## hcp cobalt, +3.6% equibiaxial strain in (0001)
DFT-r2SCAN results
magnetization M: 1.76 μ_B/atom
measured: unstrained Co (hcp, P63/mmc): saturation moment per atom = 1.7 μB

## TiK₂TeO₆ (Amm2)
DFT-r2SCAN results
cell volume per atom: 12.3 A^3/atom

## SiWO₅ (I4mm), at 9 GPa
r²SCAN+SOC results
cell volume per atom: 13.9 A^3/atom

## stannite copper cadmium tin selenide, under uniaxial strain of +3% in the [110] direction, other dimensions fixed
PET-MAD-S 1.6+D3(BJ) (machine-learned potential) results
strain energy per atom: 6.324 meV/atom
uniaxial stress (tension positive): 2.720 GPa

## Bi₇Br₃ (C2/m), at 3 GPa
DFT-PBEsol results
theoretical bandgap energy: 0.00 eV

## Pb₃Si₃N₈ (C2), in the unit cell of Ge₃Si₃N₈
DFT-PBEsol results
mean nearest-neighbour distance: 1.809 Å
average of the 4 shortest interatomic distances from the Pb site: 2.087 Å

## hafnium nickel tin half-Heusler, -3% strain applied along the [111] axis
DFT (LDA) results
strain energy per atom: 11.18 meV/atom
uniaxial stress (tension positive): -6.487 GPa

## Zr₂Cd₂P₃Cl₃ (C2/m), +3% strain applied along the [001] axis
PBE+D3(BJ) results
theoretical direct gap Eg,dir: 0.798 eV

## GaInPAs (R3m), +1.5% equibiaxial strain in (0001)
DFT-PBE results
strain energy per atom: 4.318 meV/atom
direction-averaged in-plane stress σip (positive for tension): 1.867 GPa

## titanium nitride
rVV10 results
bulk elastic modulus: 269 GPa
measured: bulk modulus = 288 GPa (rock salt (B1))

## Ba2LaTaO6 (C2/m)
DFT-PBEsol results
polycrystalline shear modulus in the Voigt-Reuss-Hill approximation: 44.28 GPa
Young's modulus (Voigt–Reuss–Hill average): 119.4 GPa
νH: 0.349
longitudinal wave velocity of the polycrystalline aggregate: 5.131 km/s
transverse elastic wave velocity in the polycrystal: 2.473 km/s

## Ta₆C₅ (C2/m)
PET-OMat-S (machine-learned potential) results
E_form: -0.68 eV atom⁻¹

## titanium dioxide(B) (C2/m)
DFT-PBE results
remark: doubtful
mh* (harmonic average over directions): 3.687 m_0
measured: TiO2 (anatase, I41/amd): hole mass = 0.8 m_e

## CuPt-ordered Ga₀.₅Al₀.₅As (R3m), ε_biax = +2% in the (0001) plane, all other strains zero
DFT-PBE results
strain energy per atom: 8.813 meV/atom
direction-averaged in-plane stress σip (positive for tension): 2.943 GPa

## Ta₃PbC₂Ge₂ (Cmm2)
DFT-PBE results
D(E) averaged from about 0.2 eV below to about 0.2 eV above EF: 0.633 states/eV per atom

## VTiW₂Se₈ (Cmm2)
DFT-PBEsol results
cell volume per atom: 21.1 A^3/atom

## NbLi₃S₄ (P4̄3m), ε_biax = +2.25% in the (001) plane, all other strains zero
DFT-PBEsol results
lowest optical phonon frequency at Γ (imaginary shown as negative): 88.67 1/cm

## IrTiO₄ (Cmmm), -2% strain applied along the [001] axis
DFT-PBEsol results
longest Ti bond length in the first coordination shell: 1.976 Å
average transverse strain: 0.704 %

## Ga3LuO6 (R3)
DFT-PBE results
mass density: 7.292 g/cm³
mean nearest-neighbour distance: 1.978 Å
lattice parameter a: 5.211 Å
cell parameter along the c axis: 13.95 Å
average of the 6 shortest interatomic distances from the Lu site: 2.216 Å

## CuV₃Ta₂ (P6₃/mmc)
DFT-PBE results
cell volume per atom: 14.8 A^3/atom

## Ruddlesden-Popper strontium orthotitanate (I4/mmm), at 5 GPa
rigid-ion Morse (force field) results
cell volume per atom: 13.3 A^3/atom
measured: Sr2TiO4 (I4/mmm) at ambient pressure: volume = 13.58 Å³/atom (diffraction)

## PbSi₂Ge₃ (C222), +3% equibiaxial strain in (010)
DFT-PBE results
D(E) averaged from about 0.4 eV below to about 0.4 eV above EF: 0.111 states/eV per atom
strain energy per atom: 12.88 meV/atom
direction-averaged in-plane stress σip (positive for tension): 2.619 GPa

## CdGeTe₂ (I4/mcm)
rev-vdW-DF2 results
E_form: 0.01 eV atom⁻¹

## Pt4Ni2CuAgAl8 (Imm2), +3% biaxial strain in the (001) plane
PET-OMat-S (machine-learned potential) results
cell volume per atom: 14.4 A^3/atom

## AsAlO3 (R3m), at 6 GPa
PBEsol+D3(BJ) results
mh* (harmonic average over directions): 1.299 m_0

## ordered Ta₀.₅Nb₀.₅C (P6̄)
DFT (LDA) results
D(E) averaged from about 0.4 eV below to about 0.4 eV above EF: 0.569 states/eV per atom

## CrMg₂NO₆ (Cmcm)
DFT-r2SCAN results
largest on-site spin moment: 2.920 μ_B

## TaNbP2 (Cm)
DFT-r2SCAN results
lattice parameter a: 11.90 Å
cell length b: 3.331 Å
cell parameter along the c axis: 6.661 Å
mass density: 8.797 g/cm³
mean nearest-neighbour distance: 2.531 Å
conventional unit-cell parameter β: 106.2 deg

## Sn₄Pt (Ccce), +3% strain applied along the [001] axis
DFT-PBE results
D(E) averaged from about 0.2 eV below to about 0.2 eV above EF: 0.317 states/eV per atom

## TaKO₂S (P4/mmm)
DFT-PBE results
cell volume per atom: 16.2 A^3/atom

## CO2 (P42/mnm)
DFT-PBE results
theoretical bandgap energy: 0.91 eV

## TaBi₂SbO₈ (Pmmm)
SCAN results
theoretical bandgap energy: 1.19 eV